Within optB88-vdW, Ga2In3P2As3 (space group No. 160) ((0001) biaxial strain, ε = -0.5%) is found to have a computed band gap of 0.00 eV.
Within DFT (PBE), CdZnW2O8 (space group P2) (+1.2% uniaxial strain along [100]) is found to have a computed band gap of 2.90 eV.
Within DFT (r2SCAN), TiZr4C2N3 (space group No. 139) is found to have a computed band gap of 0.00 eV.
Within optB88-vdW, Hf3ZrO8 (space group Amm2) (+1% uniaxial strain along [001]) is found to have a computed band gap of 4.45 eV.
Within DFT (r2SCAN), ordered Hf0.25Ti0.75Si (space group No. 6) (sheared by +0.75% between the [100] and [010] axes) is found to have a computed band gap of 0.00 eV.
Ga3In3P4Sb2 (space group No. 8) was studied in DFT (PBEsol), where its computed band gap equals 0.17 eV.
Within DFT (PBE), ScGe2SbS5 (space group No. 156) is found to have a computed band gap of 0.77 eV.
Within PBE+D3(BJ)-ATM, AlN (space group F-43m) (-2% biaxial strain in the (111) plane) is found to have a computed band gap of 3.23 eV. Measurements on unstrained AlN (zincblende, F-43m) find a band gap of 5.4 eV (298 K).
Within DFT (PBEsol), ZnSiN2 (space group R3m) (-2.4% biaxial strain in the (0001) plane) is found to have a computed band gap of 0.83 eV.
GeSi2N4 (space group No. 9) (uniaxially strained by +0.5% along [010]) was studied in DFT (PBE), where its computed band gap equals 3.17 eV.
Within DFT (PBEsol), ZnCu2Ni (space group No. 123) (under an applied pressure of 1.5 GPa) is found to have a computed band gap of 0.00 eV.
Ga3Al2Sb5 (space group R3m) (+3% uniaxial strain along [11-20]) was studied in DFT (r2SCAN), where its computed band gap equals 0.21 eV. Experiment gives Al0.4Ga0.6Sb (alloy, F-43m) a band gap of 1.16 eV (300 K, cast ingot, p-type 8.6e17 to 2.8e18 cm-3, optical).
Within DFT (PBE), a nanosheet of indium(II) selenide (InSe) is found to have a computed band gap of 1.45 eV.
rutile tin(IV) oxide (space group No. 136) was studied in GW (G0W0@PBE), where its computed band gap equals 2.32 eV. Experimentally, it has a band gap of 3.8 eV (rutile, powder, UV-vis-NIR diffuse reflectance).
GaBNP (space group No. 8) (lattice parameters set to AlBNP values) was studied in TPSS, where its computed band gap equals 0.00 eV.
dicesium sulfide (Cs2S) (space group No. 225) was studied in DFT (LDA), where its computed band gap equals 1.92 eV.